* orthorhombic TeO$_{2}$ (Pnma): r2SCAN ε$_{inf}$ 5.25; vs observed: TeO2 (alpha, tetragonal paratellurite, P41212): electronic permittivity = 5.38 (single crystal, along c, 300 K, FT-IR reflectance)
* Ac2Th2O6Te (I4/mmm): DD-r²SCANH with spin-orbit coupling lowest direct band-to-band transition energy minus band gap in DD-r2SCANH 0.00 eV
* Na3AsS4 (I-43m): r²SCAN, of the electrons alone, at long wavelengths RI 2.054, Δn 0.000
* rhombohedral BaSbO$_{3}$ (R$\bar{3}$): HSE06 net magnetic moment μ 0.00 Bohr magnetons per atom
* tetragonal YBi$_{3}$O$_{2}$S$_{4}$ (P4mm): r²SCAN+rVV10 (remark: or more) heaviest principal electron mass 50 mₑ, maximum eigenvalue of the hole effective-mass tensor 50 mₑ
* orthorhombic PbSn$_{3}$S$_{4}$ (Cmc2$_{1}$): r²SCAN+rVV10 formation energy from the elements -0.56 eV atom⁻¹
* wurtzite ZnO (P6$_{3}$mc): r²SCAN+rVV10 volume per atom 11.7 Å^3/atom; vs observed: volume = 11.90 Å³/atom (293 K, diffraction)
* PbGeO3 (R-3): HSE06 calculated band-gap energy 3.99 eV; vs observed: PbGeO3 (phase not stated): optical gap = 3.94 eV (powder, nanostructure, flower-like microstructures of nanorods 100-300 nm wide, optical absorption edge)
* AgReO4 (Pnma): HSE06 calculated band-gap energy 4.40 eV
* Li4MgN2 (I41/amd): r2SCAN volume per atom 11.0 Å^3/atom
* orthorhombic Hg$_{3}$Ga$_{2}$S$_{2}$Br$_{4}$ (Pnnm): r²SCAN+rVV10 crystal density 6.03 g/cm^3, energy relative to the most stable decomposition products 10 meV/atom, cohesive energy (E$_{coh}$) 2.51 eV atom⁻¹
* cubic PuPt$_{4}$Ge$_{12}$ (Im$\bar{3}$): r2SCAN volume per atom 18.9 Å^3/atom
* marcasite-type RuTe$_{2}$, temperature: 300: Boltzmann equation in r²SCAN mean κ$_{lat}$ at T = 300 K obtained by solving the phonon Boltzmann equation with r2SCAN force constants 23.32 W m⁻¹ K⁻¹
* triclinic AgHgAuS$_{2}$ (P$\bar{1}$): r²SCAN+rVV10 crystal density 8.32 g/cm^3, cohesive energy (E$_{coh}$) 2.94 eV atom⁻¹
* cubic ZrTc$_{2}$ (Fd$\bar{3}$m): r2SCAN wavenumber of the lowest optical phonon at the Γ point 133 cm^-1, frequency of the highest optical mode at q = 0 neglecting LO–TO splitting 293 cm^-1
* rhombohedral LiMgCl$_{3}$ (R$\bar{3}$): time-dependent LDA TDDFT principal electron energy-loss peak position 20.0 eV
* tetragonal Cs$_{2}$CrSnCl$_{6}$ (P4/mmm): r²SCAN+rVV10 formation energy from the elements -1.78 eV atom⁻¹
* monoclinic Rb$_{2}$Cu$_{2}$ZrS$_{4}$ (C2/m): a calculation of effective masses (r²SCAN on HSE06's structure, without spin-orbit coupling) (remark: or more) maximum eigenvalue of the hole effective-mass tensor 50 mₑ
* rhombohedral SnS$_{2}$ (R$\bar{3}$m): r²SCAN+rVV10 static dielectric constant ε$_{0}$ 13.1; vs observed: SnS2 (P-3m1): static permittivity = 6.2 (along c, infrared reflectivity)
* rhombohedral ScAl$_{2}$N$_{3}$ (R3m): r²SCAN+rVV10 energy relative to the most stable decomposition products 170 meV/atom
* Ba2PbWO6 (R-3): r2SCAN volume per atom 16.1 Å^3/atom
* monoclinic Ti$_{6}$C$_{3}$O$_{4}$ (C2/m): r²SCAN+rVV10 net magnetic moment μ 0.00 Bohr magnetons per atom
* rhombohedral ordered BaZr$_{0.25}$Ti$_{0.75}$O$_{3}$ (R3m): HSE06 calculated band-gap energy 3.63 eV
* KNi2CoO6 (C2/m): r²SCAN+U average κ$_{L}$ at 300 K without isotope scattering (r2SCAN+U, phonon BTE) 37.96 W m⁻¹ K⁻¹